AuSn4 (Ccce), +2.4% uniaxial strain along [001] / PET-OMAD-S (machine-learned potential) / cell volume per atom: 25.0 Å^3/atom; vs expt.: unstrained AuSn4 (Aea2): volume = 24.84 Å³/atom (diffraction)